With PBEsol, we obtain for ZnLa$_2$Ca [P4/mmm, no. 123] (+1.6% biaxial strain in the (100) plane) a density of states within about 0.2 eV of the Fermi level of 1.171 states/eV per atom, a mean Fermi velocity of 2.425 10⁵ m/s, an energy relative to the unstrained cell of 2.092 meV/atom and a mean in-plane stress, positive in tension of 0.615 GPa.
With r2SCAN, we obtain for Au3Cu5 [Cmmm] (at 3 GPa) a lattice constant a of 7.426 Å, a lattice constant b of 7.677 Å, a lattice constant c of 3.812 Å, a density of 13.89 g/cm³, a mean distance to the nearest neighbour of 2.623 Å and a shortest distance from Au to its first shell of neighbours of 2.593 Å.
Calculations on ZnMgGeS$_4$ [I-4, no. 82] (+2.4% uniaxial strain along [110]) with DD-r²SCANH yield a theoretical band gap of 4.1 eV.
Calculations on TiHfS$_2$Se$_2$ [P1, no. 1] with SCAN+rVV10 yield a volume of 22 Å³ per atom.
Calculations on AuLu$_2$LiO$_2$Te$_2$ [P-4m2, no. 115] with TASK (remark: doubtful) yield a hole mass (harmonic mean over directions) of 0.467 m_e.
With r2SCAN, we obtain for Nb$_2$SiP [P4mm, no. 99] a density of 6.434 g/cm³, a mean distance to the nearest neighbour of 2.601 Å, a lattice constant a of 3.416 Å, a lattice constant c of 5.416 Å and a mean distance from the Nb site to its 14 nearest neighbours of 2.961 Å.
Experiment gives Cu2GeS3 (Cc) a formation enthalpy of -213.7 kJ/mol (298 K, EMF). With vdW-DF, we obtain for Cu$_2$GeS$_3$ [Cmc2$_1$, no. 36] (remark: doubtful: it includes the strain energy of another functional's geometry) a formation energy of -0.3 eV per atom.
In the lab, W2C (hexagonal) shows a resistivity of 81 μΩ cm. In the lab, W2C (α) shows a resistivity of 80 μΩ cm (298 K). Calculations on W2C [P-31m] with r2SCAN yield a resistivity from phonons at 300 K (in the basal plane) of 48.00 μΩ cm, a resistivity from phonons at 300 K (along c) of 45.93 μΩ cm, an electron-phonon coupling constant λ of 1.155 and an electrons' mean free path at 300 K of 2.268 nm.
Measurements on unstrained VSe (B8_1, P63/mmc) find a = 3.66, c = 5.988 Å. Calculations on VSe [P6$_3$/mmc, no. 194] (-1.6% biaxial strain in the (0001) plane) with r2SCAN (remark: not the ground state) yield a lattice constant a of 3.728 Å, a lattice constant c of 6.278 Å, a density of 5.708 g/cm³, a mean distance to the nearest neighbour of 2.664 Å, a shortest distance from V to its first shell of neighbours of 2.664 Å and a longest distance from V to its first shell of neighbours of 3.139 Å.
With PET-OMat-S (machine-learned potential), we obtain for PdNi2Ge4 [R-3m] (+1.5% biaxial strain in the (0001) plane) (remark: without LO-TO splitting) a highest zone-center phonon frequency of 249 cm⁻¹.
Calculations on SiSSe [C2/m, no. 12] (at 3 GPa) with rVV10 yield a theoretical smallest direct gap of 2.084 eV.
Calculations on Sc6IrRuPt4 [C2/m] with BEEF-vdW (remark: doubtful: it includes the strain energy of another functional's geometry) yield a formation energy of -1.1 eV per atom.
With HISS, we obtain for MgNi [P4/mmm] (remark: without LO-TO splitting) a highest zone-center phonon frequency of 283 cm⁻¹.
With optPBE-vdW, we obtain for ZnPtScMg [F-43m, no. 216] a density of states within about 0.2 eV of the Fermi level of 0.559 states/eV per atom, a mean Fermi velocity of 5.986 10⁵ m/s, a shear modulus (Hill average) of 37.60 GPa, a Young's modulus (Hill average) of 99.73 GPa, an elastic constant C11 of 121.9 GPa and an elastic constant C12 of 82.55 GPa.
With PBEsol, we obtain for CoV$_3$Hf$_2$ [R-3m, no. 166] a volume of 15 Å³ per atom.
With LDA, we obtain for Zn$_2$OCl$_2$ [P-3m1, no. 164] a hole mass (harmonic mean over directions) of 0.920 m_e, a shear modulus (Hill average) of 16.05 GPa, a Young's modulus (Hill average) of 43.38 GPa, an elastic constant C11 of 121.1 GPa and an elastic constant C12 of 77.36 GPa.
Calculations on PtNiSi [P3m1] with r2SCAN yield a resistivity times mean free path, ρλ (along c) of 11.57 10⁻¹⁶ Ω m².
Calculations on PdAgSrSi$_2$ [I-4m2, no. 119] with HSE06 yield a bulk modulus of 90 GPa.
With EAM (force field), we obtain for B11 CuTi (+3% biaxial strain in the (110) plane, other dimensions held) an energy relative to the unstrained cell of 19.23 meV/atom and a mean in-plane stress, positive in tension of 6.234 GPa.
Calculations on Sn7Si [R3m] (+1.5% biaxial strain in the (11-20) plane) with HSE06 yield an energy relative to the unstrained cell of 4.517 meV/atom and a mean in-plane stress, positive in tension of 1.445 GPa.
Calculations on CuCo5 [P-62m] with optB88-vdW yield a volume of 11 Å³ per atom.
Calculations on Al$_2$Ni$_3$Y [Cmmm, no. 65] (on the lattice of YNi3Ga2) with r2SCAN yield a density of states within about 0.2 eV of the Fermi level of 0.713 states/eV per atom, a Drude plasma energy (mean over directions) of 5.217 eV and a resistivity times mean free path, ρλ (mean over directions) of 9.102 10⁻¹⁶ Ω m².
Calculations on Ga$_3$Ru$_4$Zr [P4/mmm, no. 123] with MACE-MPA-0 (machine-learned potential) yield a bulk modulus of 199 GPa.
With HISS, we obtain for Al$_3$B$_2$NP$_4$ [R3m, no. 160] a theoretical smallest direct gap of 1.273 eV.
With PET-OMat-S (machine-learned potential), we obtain for RhLaGe [I4$_1$md, no. 109] an elastic constant C44 of 10.39 GPa, a Poisson's ratio (Hill average) of 0.439, a longitudinal speed of sound in a polycrystal of 3.750 km/s, a transverse speed of sound in a polycrystal of 1.241 km/s and an elastic Debye temperature of 147.9 K.
With MS0, we obtain for InNbTaC [P-6m2, no. 187] a volume of 15 Å³ per atom.
Calculations on HgB2C8N8 [P-3m1] with HSE06+D3 yield a theoretical smallest direct gap of 6.500 eV.
Calculations on MgGeS$_2$ [P6$_3$mc, no. 186] with SCAN+rVV10 yield a volume of 22 Å³ per atom.
Calculations on AgCu$_3$K$_3$Cs [Pmm2, no. 25] with PET-OMAD-S (machine-learned potential) yield a formation energy of 0.3 eV per atom.
With r2SCAN, we obtain for Ga$_6$P$_2$As$_3$Sb [P-4m2, no. 115] (on the lattice of In6P2As3Sb) a lowest optical phonon at the zone centre (negative if imaginary) of 45.62 cm⁻¹.
With HSE06, we obtain for Eu3Sn2Se2Te3 [R3m] a net magnetic moment of 2.1 μB per atom.
As measured, CdF2 (Fm-3m) has a thermal conductivity of 4.4 W/(m K) (300 K, steady-state longitudinal heat flow). With PET-OMat-S+D3(BJ) (machine-learned potential), we obtain for fluorite CdF$_2$ [Fm-3m, no. 225] a mean lattice thermal conductivity at 300 K of 3.524 W/(m K) and a mean lattice thermal conductivity at 300 K with a single isotope of each element of 3.531 W/(m K).